| crystal | symmetry | experiment | functional | calculated smallest valence-to-conduction band separation at the same k-point [eV] | calculated band gap including spin-orbit coupling [eV] | calculated direct gap E$_{g}$,dir with spin-orbit coupling included [eV] |
|---|---|---|---|---|---|---|
| O$_{3}$Te | Pnna | O3Te (VF3-type rhombohedral (phase I, beta-O3Te), R-3c): band gap 3.25 eV (powder) | DFT-HSE06 | 3.31 | 3.31 | 3.31 |